## Ag2ZnSiSe4 (C2), C2 order
PBE results
formation energy from the elements: -0.3 eV/atom

## ordered Ti0.5Zr0.5O2 (Pmmn)
PBE results
formation energy from the elements: -3.1 eV/atom
experimental value: ZrTiO4 (alloy, Pbcn): formation enthalpy = -2024 kJ/mol (298.15 K, oxide-melt solution calorimetry)

## half-Heusler TiPtGe (F-43m)
LDA results
formation energy from the elements: -0.9 eV/atom

## ZrTaPtZn (P4mm)
r²SCAN results
formation energy from the elements: -0.4 eV/atom

## ZrVCSn (P3m1)
PET-OMat-S (machine-learned potential) results
formation energy from the elements: 0.8 eV/atom

## WTiS3Se (Cm)
LDA results
remark: doubtful: it includes the strain energy of another functional's geometry
formation energy from the elements: -1.2 eV/atom

## SrLa4HgSe8 (I-4)
PBE results
formation energy from the elements: -1.7 eV/atom

## Ag2AuCl3 (P-3m1)
r2SCAN+SOC results
remark: doubtful: it includes the strain energy of another functional's geometry
formation energy from the elements: -0.4 eV/atom

## ordered Ta0.2Nb0.8P (Amm2)
PET-OMat-S (machine-learned potential) results
formation energy from the elements: -1.0 eV/atom

## MgLi2P (Pnma)
MACE-MPA-0 (machine-learned potential) results
formation energy from the elements: -0.5 eV/atom

## Hf2Sn2S3Se5, sheet
r²SCAN results
remark: doubtful: it includes the strain energy of another functional's geometry
formation energy from the elements: -1.0 eV/atom

## Au2Se3 (Fdd2)
RPBE results
formation energy from the elements: 0.1 eV/atom